Calculated properties

[r²SCAN-L] Nb2PtSe6 (space group #12): DOS within ~0.2 eV of EF = 0.184 states/eV per atom
[vdW-DF] MoFeCa2O6 (space group #123), in the Sr2FeMoO6 lattice: DOS within ~0.2 eV of EF = 0.267 states/eV per atom, spin polarisation of the electronic states near the Fermi level = -52.39 %, largest local spin magnetic moment μ_spin = 3.454 μ_B; vs experiment: unstrained MoFeCa2O6 (P21/c): ordered moment 4 μB (for Fe, neutron diffraction)
[TM] Al2Cu3Co2Nb (space group #156): DOS within ~0.2 eV of EF = 0.688 states/eV per atom
[r2SCAN] AgAu2AsTe4 (space group I-42m): DOS within ~0.2 eV of EF = 0.390 states/eV per atom
[HSE06] Ga3Sb2 (space group #166): DOS within ~0.2 eV of EF = 0.424 states/eV per atom
[optPBE-vdW] RuCu3Al3 (space group R3m), +2% uniaxial strain along [11-20]: DOS within ~0.2 eV of EF = 0.529 states/eV per atom
[PBEsol] TiB3 (space group R-3m): DOS within ~0.2 eV of EF = 0.290 states/eV per atom
[LDA] W2Co3Ag3 (space group Amm2), +1.5% shear strain between [100] and [001]: DOS within ~0.2 eV of EF = 1.027 states/eV per atom
[LDA] Cr6PdGa (space group Pm-3): DOS within ~0.2 eV of EF = 0.944 states/eV per atom
[HSE06] Mn3Si (space group #223), at 2 gigapascals: DOS within ~0.2 eV of EF = 0.396 states/eV per atom, spin polarisation of the electronic states near the Fermi level = -43.74 %, largest local spin magnetic moment μ_spin = 4.002 μ_B; vs experiment: Mn3Si (D0_3, Fm-3m) at ambient pressure: ordered moment 1.72 μB (for Mn, 4.2 K, C site)
[PBEsol] Re3Si (space group #225): DOS within ~0.2 eV of EF = 0.788 states/eV per atom, mean Fermi speed = 3.954 10⁵ m/s, VRH shear modulus G = 50.63 GPa, E_VRH = 144.6 GPa, C11 = 392.1 GPa, C12 = 303.7 GPa
[HSE06] GeSi7C2 (space group Imm2), on the lattice of SnSi7C2: DOS within ~0.2 eV of EF = 0.183 states/eV per atom
[HSE06] Nb2Se3 (space group #11), +4.5% [001]/[010] shear strain: DOS within ~0.2 eV of EF = 0.278 states/eV per atom, energy relative to the unstrained structure = 6.854 meV/atom, shear stress τ = 2.367 GPa
[HSE12s] FeRe5 (space group #65), in the Mn5Fe lattice: DOS within ~0.2 eV of EF = 0.479 states/eV per atom
[v2-sregTM] Fe2La2O3S2 (space group #139), +2.4% axial strain in the [110] direction: DOS within ~0.2 eV of EF = 0.386 states/eV per atom, spin polarisation of the electronic states near the Fermi level = -24.69 %, largest local spin magnetic moment μ_spin = 3.402 μ_B; vs experiment: unstrained Fe2La2O3S2 (anti-Sr2MnO2Mn2Sb2 type, tetragonal, I4/mmm): ordered moment 3.3 μB (for Fe, 1.8 K, neutron powder diffraction)
[r2SCAN] Al2ZrHfN4 (space group #160): DOS within ~0.2 eV of EF = 0.109 states/eV per atom